| compound | space group | method | bulk modulus [GPa] | expt. |
|---|---|---|---|---|
| Ca6AuSiN2 | Fm-3m | GGA-PBEsol | 61 | - |
| tetragonal YAlN2 | P-4m2 | MACE-MPA-0+D3(BJ) (machine-learned potential) | 133 | - |
| delta-NbN | - | GGA-PBE | 308 | bulk modulus = 292 GPa (single crystal, from measured single-crystal elastic constants) |
| trigonal In2SSe2 | P-3m1 | PET-OMat-S+D3(BJ) (machine-learned potential) | 40 | - |